| formula | space group | system | method | remark | result | lab value |
|---|---|---|---|---|---|---|
| Mn₂BiO₅ | Pbam, #55 | - | HSE06+D3 | in its own antiferromagnetic order | net magnetic moment 0.00 μB per atom | - |
| CuFeS2 | I-42d | - | MS2 | - | longitudinal speed of sound 5.18 km/s; transverse speed of sound 2.38 km/s; Debye temperature 304 K | longitudinal speed of sound 4.72 km/s (tetragonal chalcopyrite, ceramic, 300 K, ultrasonic 5 MHz transducer), transverse speed of sound 2.536 km/s (tetragonal chalcopyrite, ceramic, 300 K, ultrasonic 5 MHz transducer), Debye temperature 319 K (tetragonal chalcopyrite, ceramic, 300 K, from elastic constants, derived from ultrasonic sound velocities) |
| C15 HfCo2 | Fd-3m | - | HSE | - | formation energy -0.17 eV per atom | formation enthalpy -118 kJ/mol (by direct synthesis calorimetry) |
| rock-salt caesium hydride | - | - | PET-OMat (a learned potential that was trained on PBE), at its own relaxed structure and not DFT's | - | formation energy -0.16 eV per atom | formation enthalpy -11.92 kcal/mol (298 K, reaction calorimetry with HCl) |
| tricopper nitride (Cu₃N) | Pm3̄m, #221 | - | r2SCAN+D4 | - | volume 13.4 Å³ per atom | volume 13.87 Å³/atom (diffraction) |
| Tl4CdI6 | P4/mnc | on the r2SCAN+rVV10 structure | G0W0 and the Wannier-Mott model, for the lowest exciton, which may be dark or indirect | with the binding by the Wannier–Mott model | calculated optical gap 3.22 eV | band gap 2.8 eV (direct) |
| vuorelainenite (V₂MnO₄) | - | - | PBE0 | - | spin moment of Mn 4.03 μB; spin moment of V 1.56 μB | ordered moment 4.2 μB (for Mn, roughly, at 5 K, by neutron diffraction, on a powder), ordered moment 1.3 μB (for V, roughly, at 5 K, by neutron diffraction, on a powder) |
| AsSeI | P21/c | - | GGA-PBEsol | - | formation energy -0.19 eV per atom | - |
| indium orthovanadate (InVO₄) | Cmcm, #63 | - | GGA-PBEsol | - | formation energy -2.10 eV per atom | - |
| rock-salt barium monoselenide | - | - | BLYP | - | electronic permittivity 4.95 | electronic permittivity 4.97 (rock-salt) |
| B20 chromium monosilicide | - | - | GGA-PBEsol | - | volume 11.8 Å³ per atom | volume 12.33 Å³/atom (diffraction) |
| L10 RhTi | - | - | revPBE+D3 | - | spin moment of Ti 0.00 μB | - |
| orthorhombic aluminium tungstate | - | - | r2SCAN+rVV10 | the highest polar mode's | TO phonon at Γ 1062 cm⁻¹ | - |
| rock-salt rubidium iodide | - | - | revPBE | - | static dielectric constant 6.8 | static permittivity 4.94 |
| L12 PdAu3 | Pm-3m | - | revPBE | - | volume 17.6 Å³ per atom | - |
| tetragonal AuCsI₃ perovskite | - | - | r2SCAN+rVV10 | - | volume 40.5 Å³ per atom | volume 41.49 Å³/atom (297 K, diffraction) |
| sulvanite Cu3NbSe4 | P-43m | - | MS2 | - | volume 22.1 Å³ per atom | - |
| α-aluminum(III) oxide | R3̄c, #167 | - | revPBE+D3 | - | isotropic shear modulus 155 GPa; isotropic Young's modulus 381 GPa; isotropic Poisson's ratio 0.233; elastic constant C11 464 GPa; elastic constant C12 151 GPa; elastic constant C13 112 GPa | shear modulus 152 GPa (corundum, ceramic, 99.5% purity), Young's modulus 390 GPa (99% Al2O3 ceramic), Poisson's ratio 0.25 (ruby), C11 496.9 GPa (α), C12 164 GPa (trigonal, single crystal, 298 K, adiabatic), C13 113 GPa (corundum, single crystal, 298 K) |
| zinc monoarsenide (ZnAs) | Pbca, #61 | - | LDA | - | lattice constant a 5.572 Å; lattice constant b 7.114 Å; lattice constant c 7.425 Å | a = 5.677, b = 7.28, c = 7.559 Å (X-ray diffraction, on the paper's own axes) |
| mercury difluoride (HgF₂) | Fm3̄m, #225 | - | rVV10 | - | formation energy -1.52 eV per atom | formation enthalpy -400 kJ/mol (298 K) |
| Ag2In2GeSe6 | Cc | - | GGA-PBE | - | formation energy -0.36 eV per atom | - |
| wolframite-type magnesium molybdate | - | - | BLYP | - | volume 11.5 Å³ per atom | MgMoO4 (C2/m): volume 13.23 Å³/atom (293 K, diffraction) |
| α-manganese(II) molybdate | - | - | r²SCAN | - | spin moment of Mn 4.07 μB | - |
| rhombohedral tetracesium lead hexabromide | - | - | r2SCAN+rVV10 | - | calculated least direct gap 4.20 eV | optical gap 3.94 eV (single crystal, 295 K, optical absorption) |